Simulation summary

Calculations on Si4Ta2WY2 in P2_1/c, monoclinic (no spin) with PBE yield a cell volume per atom of 17.5 Å^3/atom. Experiment gives NbB (Cmcm) a volume of 11.39 Å³/atom (diffraction). With PBE, we obtain for niobium monoboride in Pnma, orthorhombic a cell volume per atom of 11.5 Å^3/atom. Measurements on F6K2MoNa (Fm-3m) find a volume of 15.36 Å³/atom (diffraction). With PBE, we obtain for F6K2MoNa in I4/m, tetragonal a cell volume per atom of 16.1 Å^3/atom. With r2SCAN, we obtain for AuCu2LaSi in I4mm, tetragonal a cell volume per atom of 18.4 Å^3/atom. Calculations on AgFe3O6 in C2/m, monoclinic with r2SCAN+U yield a cell volume per atom of 12.5 Å^3/atom. Experimentally, Al2Cs3F9 (P63/mmc) has a volume of 17.80 Å³/atom (295 K, diffraction). With r2SCAN, we obtain for Al2Cs3F9 in P-6m2, hexagonal a cell volume per atom of 36.2 Å^3/atom. With r2SCAN, we obtain for O4SnTc in I4_1md, tetragonal a cell volume per atom of 11.6 Å^3/atom. Calculations on CuK2NbSe4 in Fddd, orthorhombic with PBE yield a cell volume per atom of 30.5 Å^3/atom. Calculations on Fe2SiTa in Fm-3m, cubic with r2SCAN yield a cell volume per atom of 12.4 Å^3/atom. Calculations on BiO6RuTc in P-31c, trigonal with r2SCAN yield a cell volume per atom of 12.9 Å^3/atom. Calculations on FeMnO4Sc in P-4m2, tetragonal with r2SCAN yield a cell volume per atom of 11.4 Å^3/atom. With r2SCAN, we obtain for A-site-ordered perovskite Cr4Cu3LaO12 a cell volume per atom of 9.7 Å^3/atom.